Calculated properties

crystal & symmetry & system & method & remark & result & expt. \\
\hline
PaBr4 & I41/amd & - & DFT-PBEsol & - & volume 30.4 Å³ per atom & volume 30.98 Å³/atom (diffraction) \\
K2Sb2Al2O7 & P-3m1 & Pb substituting for Sb, 1 in 4 & PBE+D3 & - & total spin moment per cell 1 Bohr magnetons; largest local spin magnetic moment μ$_{spin}$ 0.358 Bohr magnetons & - \\
Sn2SiGeO8 & P1 & - & SevenNet-l3i5 (machine-learned potential) & - & volume 19.0 Å³ per atom & - \\
monoclinic ordered SnTe$_{0.25}$S$_{0.25}$Se$_{1.5}$ & No. 8 & - & r2SCAN+D3(BJ) & doubtful: it includes the strain energy of another functional's geometry & ΔH$_{mix}$ relative to Sn$_{2}$SSe$_{3}$ (C2/m) and Sn$_{2}$TeSe$_{3}$ (C2/m) 9.269 meV per atom & - \\
In2GaAs3 & Imm2 & (100) surface, 6.3 Å film & DFT-PBEsol & - & ionisation energy 4.95 eV & - \\
FeTi2S2Se2 & C2/m & - & DFT-PBEsol & - & heat of formation -1.12 eV per atom & - \\
Co5Pt & P2/m & - & MEAM (force field) & without LO-TO splitting & highest-frequency Γ mode without LO–TO splitting 255 cm-1 & - \\
rhombohedral Ge$_{4}$Si$_{3}$C & No. 160 & neutral missing Ge atom (v$_{Ge}$) (site 4 of 4), 32-atom cell & DFT-r2SCAN & - & mean outward relaxation of the nearest neighbours around the defect -0.181 Å; maximum host-atom displacement 0.197 Å & - \\
body-centered cubic Nb & - & Zr on a lattice site (Zr$_{Nb}$), 1 in 32 & DFT (LDA) & doubtful & average DOS within approximately ±0.4 eV of the Fermi level 1.327 states/eV per atom & - \\
orthorhombic ordered NbAs$_{0.5}$P$_{0.5}$ & No. 44 & Si on the As site (Si$_{As}$), 1 in 9 & DFT-PBE & - & average DOS within approximately ±0.4 eV of the Fermi level 0.329 states/eV per atom & - \\
PdSeO$_{3}$ & - & atomically thin sheet & DFT (LDA) & - & ionisation energy 5.73 eV & - \\
WMoSi4 & Imma & - & DFT-PBEsol & - & unit-cell parameter a 4.521 Å; length of lattice vector b 7.818 Å; length of lattice vector c 9.040 Å & - \\
sphalerite-type CdTe & - & Li on the Cd site (Li$_{Cd}$), 1 in 16 & DFT-r2SCAN & - & substitution energy -0.05 eV & - \\
monoclinic Al$_{2}$In$_{4}$P$_{3}$As$_{3}$ & No. 8 & - & DFT-r2SCAN & - & m$_{e}$* 0.09 mₑ & - \\
monoclinic Ge$_{5}$Sn$_{2}$C$_{5}$ & No. 6 & - & PBE+D3(BJ) & - & average DOS within approximately ±0.4 eV of the Fermi level 0.215 states/eV per atom & - \\
cubic ordered GeTe$_{0.25}$S$_{0.75}$ & No. 221 & - & PET-MAD-S 1.6 (machine-learned potential) & - & bulk modulus 60 GPa & - \\
fluorite-type Ga$_{2}$Au & - & neutral H in an interstitial position (H$_{i}$), 24-atom cell, Ga-rich & DFT-PBEsol & - & energy of formation 0.86 eV & - \\
zinc-blende MgTe & - & - & DFT (LDA) & - & calculated minimum direct energy gap 2.140 eV & band gap 3.4 eV (zincblende, direct, low temperature) \\
MoSSe & Pm & sheet, 2 layers & PBE+D3(BJ) & - & hole effective mass m$_{h}$* harmonically averaged over directions 0.991 mₑ & - \\
rock-salt SnSe & - & neutral missing Se atom (v$_{Se}$), 32-atom cell & DFT-HSE06 & doubtful: the step to a band edge, which was taken from another method's bands, may not hold here & calculated highest occupied to lowest unoccupied eigenvalue gap 0.000 eV & - \\
NbMo & Cmmm & neutral Nb-on-Mo antisite, 32-atom cell & DFT-PBE & - & mean outward relaxation of the nearest neighbours around the defect 0.026 Å; maximum host-atom displacement 0.031 Å & - \\
Mg3La & Fm-3m & (110) surface, 10.5 Å film & DFT-PBEsol & - & avg. NN distance r$_{NN}$ 3.205 Å; distance between the top and bottom atomic planes of the slab 8.482 Å; shortest nearest-neighbor distance 3.173 Å & - \\
trigonal GeSi$_{2}$ & No. 164 & Co on the Si site (Co$_{Si}$) (next to 1 Ge and 3 Si), under -1.2% of biaxial strain in the (0001) plane ({111} on the underlying cubic axes), 1 in 36 & DFT-PBE & doubtful & substitution energy 1.03 eV & - \\
tetragonal AuRbO & No. 139 & - & DFT-PBEsol & - & calculated minimum direct energy gap 1.481 eV & - \\
trigonal ordered Mg$_{0.5}$Zn$_{0.5}$Se & No. 156 & - & DFT (LDA) & - & m$_{e}$* 0.12 mₑ & - \\
Al5PAs2Sb2 & P1 & Si substituting for As (site 1 of 2), 1 in 6 & DFT-PBE & - & calculated largest eigenvalue gap in the neighborhood of the Fermi level 0.829 eV; calculated highest occupied to lowest unoccupied eigenvalue gap 0.000 eV & - \\
orthorhombic AlGaInAs$_{3}$ (010) surface & No. 44 & 8.2 Å film & DFT-PBEsol & - & specific surface energy 0.66 J m⁻² & - \\
rhombohedral ordered Cd$_{0.2}$Zn$_{0.8}$Se (11$\bar{2}$0) surface & No. 160 & 8.2 Å film & Stillinger-Weber (force field) & - & specific surface energy 0.89 J m⁻² & - \\
trigonal GeSi$_{5}$C$_{5}$Sn & No. 156 & Bi on the Si site (Bi$_{Si}$) (site 1 of 5), 1 in 20 & SevenNet-l3i5 (machine-learned potential) & - & substitution energy 4.12 eV & - \\
rhombohedral ordered Ge$_{2}$Sn$_{0.5}$Si$_{0.5}$N$_{4}$ & No. 160 & neutral missing Ge atom (v$_{Ge}$) (4-fold site), 28-atom cell & AM05 & doubtful: the moment doesn't fit the electron count, so bands are partly filled on this k-mesh & total spin moment per cell 0.600 Bohr magnetons; largest local spin magnetic moment μ$_{spin}$ 0.370 Bohr magnetons & - \\
Bi2Sb4Se3Te6 & C2/m & sheet, 1 layer & PBEsol+D3(BJ) & - & ionisation energy 4.98 eV & - \\
monoclinic Nb$_{6}$C$_{5}$ (110) surface & - & 13.6 Å film & DFT-PBE & - & specific surface energy 2.68 J m⁻² & - \\